Simulation summary

| Crystal | Symmetry | System | Method | Remark | Result | experimental value |
|---|---|---|---|---|---|---|
| tetragonal ordered GaP0.5Sb0.5 | P-4m2, #115 | - | DFT (PBE) | - | lattice parameter a 4.140 angstrom; cell parameter along the c axis 5.881 angstrom | - |
| rhombohedral Al2GaO6Sc | R3, #146 | neutral H in an interstitial position (H_i), 40-atom simulation cell | DFT (r2SCAN) | - | maximum host-atom displacement Δr_max 0.370 angstrom | - |
| cubic S2Si (001) surface | Pa-3, #205 | thickness t = 5.7 Å | revPBE | doubtful: the cells may differ in a second way, such as a distortion that only some of them made, so their differences needn't come from the stated change | surface energy -0.74 J/m² | - |
| monoclinic ordered W0.5Mo0.5Se2 | C2/m, #12 | free-standing 2D crystal, 1L nanosheet | r2SCAN+D3(BJ) | - | electron affinity χ 3.83 eV | - |
| HT-CoLiO2 | - | - | DFT (PBEsol) | doubtful: it includes the strain energy of another functional's geometry | enthalpy of formation -1.52 eV per atom | formation enthalpy = -678.1 kJ/mol (powder, 298 K, high-temperature oxide melt drop solution calorimetry) |
| GaAl5N6 | Cm | neutral Ga interstitial, 36-atom cell, from the pure elements | DFT (PBE) | - | formation energy 9.51 eV | - |
| tetragonal Ge3Si2Sn | I-4m2, #119 | - | PET-OMAD-S (machine-learned potential) | - | enthalpy of formation 0.05 eV per atom | - |
| tetragonal Li4N4Pb3Sr | I-42m, #121 | - | vdW-DF-C09 | - | atomic volume 17.5 Å³/atom | - |
| MnCuZn2 | P4/mmm | (110) surface, 5.8 Å film | DFT (PBE) | - | surface energy 1.38 J/m² | - |
| monoclinic Ir6Ru | C2/m, #12 | neutral Ir vacancy defect (Vac_Ir) (next to 9 Ir and 3 Ru), 28-atom simulation cell | PW91 | - | average DOS within approximately ±0.4 eV of the Fermi level 0.962 states/eV per atom | - |
| tetragonal FeLiP | P4/nmm, #129 | neutral P vacancy defect (Vac_P), 24-atom simulation cell | DFT (r2SCAN) | doubtful: the cells may be in different spin or electronic states, so their differences needn't come from the stated change | average DOS within approximately ±0.4 eV of the Fermi level 0.396 states/eV per atom | - |
| hexagonal NbS4Sb | P-6m2, #187 | Hf on the Nb site (Hf_Nb), sublattice concentration 1/4 | vdW-DF-cx | - | average DOS within approximately ±0.4 eV of the Fermi level 0.583 states/eV per atom | - |
| monoclinic ordered Sn0.5Ge0.5S | P21/m, #11 | - | rev-vdW-DF2 | - | calculated E_g 0.79 eV | - |
| orthorhombic Ca2O4Pb (010) surface | Pbam, #55 | thickness t = 14.6 Å | MS2 | - | calculated lowest direct bandgap 1.968 eV | - |
| Bi2OS2 | P4/nmm | sheet, 2 layers | HSE06@PBE | - | calculated E_g 0.88 eV | Bi2OS2 (P4/nmm): optical gap = 0.99 eV (from a Tauc plot that assumes a direct transition, at an unstated temperature, by diffuse reflectance, on a powder) |
| hexagonal close-packed Re (11-20) surface | - | thickness t = 9.7 Å | DFT (PBEsol) | doubtful: it includes the strain energy of another functional's geometry | surface energy 3.47 J/m² | - |